First-principles data

When HfZrAg [No. 123] is calculated with DFT (PBEsol), the bulk modulus is 119 GPa.
We ran MACE-MPA-0 (machine-learned potential) on Fe2PdNi6 [No. 12] and found that its bulk modulus is 197 GPa.
When a Ta-on-Mo substitution (TaMo) (site 4 of 4) in W3Mo8 [No. 12] (sublattice concentration 1/24) is calculated with r²SCAN+SOC, the density of states within about 0.4 eV of the Fermi level is 0.514 states/eV per atom.
We ran hybrid DFT (HSE06) on La2Pt3AgSi4 [No. 115] and found that its density of states within about 0.4 eV of the Fermi level is 0.336 states/eV per atom.
We ran MN15 on Rb2Ag2HfTe4 [No. 21] and found that its theoretical band gap is 3.22 eV.
We ran DFT (r2SCAN) on CoPt2Cu [No. 160] and found that its theoretical band gap is 0.00 eV.
We ran hybrid DFT (HSE06) on a neutral vacant Ge site (VGe) (site 2 of 3) in ordered Sn0.5Ge0.5 [No. 2] (Ge-rich environment, 24 atoms per supercell) (remark: doubtful: it includes the strain energy of another functional's geometry) and found that its defect formation energy is 1.95 eV.
We ran hybrid DFT (HSE06) on a (10-11) slab of MgIn6Sn2 [No. 164] (8.2 Å thin film) and found that its theoretical band gap is 0.00 eV.
We ran BEEF-vdW on a (001) slab of Mo2BC [No. 63] (9.1 Å thin film) (remark: doubtful: it includes the strain energy of another functional's geometry) and found that its surface energy is 3.03 J/m2.
When a Bi-on-Sn substitution (BiSn) in ZrSnS4 [No. 31] (sublattice concentration 1/4) is calculated with r²SCAN+rVV10, the substitution energy is 1.14 eV.
We ran HISS on the (11-20) surface of ZrTa2NbN4 [P-6m2] (6.0 Å film) and found that its density of states within about 0.2 eV of the Fermi level is 0.361 states/eV per atom.
We ran hybrid DFT (HSE06) on the (110) surface of HfZrCoNi [Amm2] (6.3 Å film) and found that its density of states within about 0.2 eV of the Fermi level is 0.601 states/eV per atom.
When a neutral Rb vacancy in RbKMnF6 [F-43m] (36-atom cell) is calculated with r²SCAN+rVV10, the net spin moment of the cell is 11 μB and the largest spin moment on one atom is 2.393 μB.
When MnRu3Ir2 [P2/m] is calculated with vdW-DF-C09, the net moment is 0.21 μB/atom.
We ran optPBE-vdW on a Na-on-Ta substitution (NaTa) in gamma′-TaCo3 (sublattice concentration 1/8) and found that its density of states within about 0.4 eV of the Fermi level is 1.340 states/eV per atom.
We ran HISS on SrVZnF6 [No. 149] and found that its theoretical band gap is 3.98 eV.
We ran BEEF-vdW on a (11-20) film of Ni2AgIn2 (about 9 Å thick) and found that its work function is 4.53 eV.
When a S-on-O substitution (SO) in orthorhombic HgO (sublattice concentration 1/16) is calculated with M08-HX, the theoretical widest gap near the Fermi level is 4.758 eV and the theoretical gap between filled and empty levels is 4.758 eV. As measured, undoped HgO (Pnma) has a band gap of 2.19 eV (powder, photoconductivity).
When a neutral vacant Se site (VSe) (site 1 of 2) in Cu2ZnSiSe3Te [No. 8] (32 atoms per supercell) is calculated with mBEEF, the theoretical widest gap near the Fermi level is 0.788 eV and the theoretical gap between filled and empty levels is 0.788 eV.
We ran DFT-LDA on a (010) slab of Au4InSn2 [No. 55] (10.4 Å thin film) and found that its theoretical band gap is 0.00 eV.
We ran TASK on Mg6PtGa2 [No. 189] and found that its density of states within about 0.4 eV of the Fermi level is 0.315 states/eV per atom.
We ran DFT-LDA on the (001) surface of NbIr2 [I41/amd] (6.0 Å film) and found that its density of states within about 0.2 eV of the Fermi level is 1.085 states/eV per atom.
When the (110) surface of RuIr8 [I4/mmm] (22.9 Å film) is calculated with hybrid DFT (HSE06), the theoretical band gap is 0.00 eV.
We ran DFT (r2SCAN) on Cu4LaSb3O4S2Se2 [I4mm] and found that its mean electron mass is 0.21 m_e.
We ran DFT (r2SCAN) on a neutral Fe vacancy (site 1 of 3) in Sr4Fe3IrSi4 [P-4m2] (24-atom cell) and found that its density of states within about 0.4 eV of the Fermi level is 0.720 states/eV per atom.
We ran DFT (PBEsol) on a neutral vacant W site (VW) (next to 8 Al and 4 Cu) in W3MoCu2Al10 [No. 123] (32-atom cell, chemical potentials of the pure elements) and found that its defect formation energy is 1.83 eV.
When a (101) slab of Rb2TeO2F4 [No. 87] (5.1 Å thin film) is calculated with r²SCAN+D4, the surface energy is 0.16 J/m2.
When a (0001) slab of RhPt4 [No. 166] (11.2 Å thin film) is calculated with r²SCAN+SOC (remark: doubtful: it includes the strain energy of another functional's geometry), the surface energy is 1.55 J/m2.
When a neutral vacant Ga site (VGa) (site 1 of 3) in InGa5P6 [No. 115] (24-atom cell, chemical potentials of the pure elements) is calculated with DFT (r2SCAN), the defect formation energy is 4.82 eV.
We ran rMS-RPBEl on ScTa3Ru4 [P4/mmm] and found that its density of states within about 0.4 eV of the Fermi level is 0.932 states/eV per atom.
When a neutral vacant Te site (VTe) (next to 4 Cd) in Cd3Hg2Se2Te3 [No. 8] (30 atoms per supercell) is calculated with DFT (r2SCAN), the mean outward shift of the defect site's first shell of neighbours is -0.326 Å and the largest shift of a host atom is 1.485 Å.
When a S-on-Se substitution (SSe) in Bi2O2Se [No. 139] (sublattice concentration 1/5) is calculated with hybrid DFT (HSE06), the theoretical widest gap near the Fermi level is 1.242 eV and the theoretical gap between filled and empty levels is 1.242 eV.